Benchmark for InI2 (Pnna)

Density: calculated: HSE06+D3 5.04 g/cm³; HSE06 4.33 g/cm³; r²SCANh 4.55 g/cm³; HSEsol 4.86 g/cm³; r²SCAN+rVV10 4.83 g/cm³ | measured: 4.71 g/cm³ (298 K)
Volume: calculated: PBEsol 41.13 Å³/atom; PET-OMAD-S (machine-learned potential) 40.8 Å³/atom; HSE06 46.98 Å³/atom; HSE06+D3 40.52 Å³/atom; HSEsol 41.99 Å³/atom; r2SCAN 44.83 Å³/atom; r²SCANh 44.84 Å³/atom; r²SCAN+rVV10 42.21 Å³/atom | measured: 42.98 Å³/atom (diffraction)